First-principles data

Compound, Space group, Case, lab value, Method, Remark, Result
ordered Ag2AuTa0.5Nb0.5S4, No. 115, -, -, hybrid DFT (HSE06), -, cell volume per atom 28.1 Å3/atom
MgZn5Te6, No. 156, biaxially strained by +1.6% in the (10-10) plane, -, DFT (r2SCAN), -, cell volume per atom 30.0 Å3/atom
ordered In0.75Ga0.25Te0.5Se0.25S0.25, No. 8, sheared by +6.75% between the [001] and [010] axes, -, optB88-vdW, -, theoretical lowest direct bandgap 0.406 eV
D019 WCo3, P63/mmc, -, -, BEEF-vdW, -, net magnetic moment μ 0.23 μ_B/atom
Ga5P2Sb3, I-4m2, -, -, DFT (r2SCAN), -, wavenumber of the lowest-lying optical phonon at the Brillouin zone centre (negative if imaginary) 50.74 cm-1
LiLa2CuO2S2, No. 115, biaxially strained by -0.8% in the (100) plane, -, r2SCAN+D4, -, elastic strain energy 1.151 meV/atom; mean in-plane stress σ_∥ (positive = tensile) -1.380 GPa
3R-MoSSe, R3m, at 6 GPa, "MoSSe (P3m1): band gap = 1.96 eV (film, 1 layer, 13 K, scanning tunnelling spectroscopy)", r2SCAN+rVV10, -, theoretical band gap 0.59 eV
ordered Cd0.5Mg0.5S0.75Se0.25, No. 25, -, -, DFT-PBEsol, -, static relative permittivity 8.2
ScSbSe, P4/nmm, +1.5% uniaxial strain along [001], -, hybrid DFT (HSE06), -, theoretical band gap 0.00 eV
Ga3Al2N4P, Cm, -, -, DFT (r2SCAN), -, cell volume per atom 12.4 Å3/atom
ordered Ta0.75Nb0.25NO, No. 1, -, -, MACE-MPA-0 (machine-learned potential), -, enthalpy of formation -1.98 eV atom⁻¹
ordered AlP0.8Sb0.2, No. 8, -, -, DFT-PBEsol, -, enthalpy of formation -0.45 eV atom⁻¹
ordered Hf0.5Zr0.5NbV2Ge2, No. 107, -, -, HISS, -, theoretical band gap 0.00 eV
BaLaAgS3, No. 63, "under uniaxial strain of +3% in the [001] direction, other dimensions fixed", -, DFT (r2SCAN), -, wavenumber of the lowest-lying optical phonon at the Brillouin zone centre (negative if imaginary) 46.23 cm-1
LaNiO3, No. 74, -, -, optB88-vdW, -, density of states within about 0.2 eV of the Fermi energy 0.311 states/eV per atom
HfRh2Cu, No. 123, -, -, HSE12, without LO-TO splitting, highest Γ-point phonon frequency 220 cm-1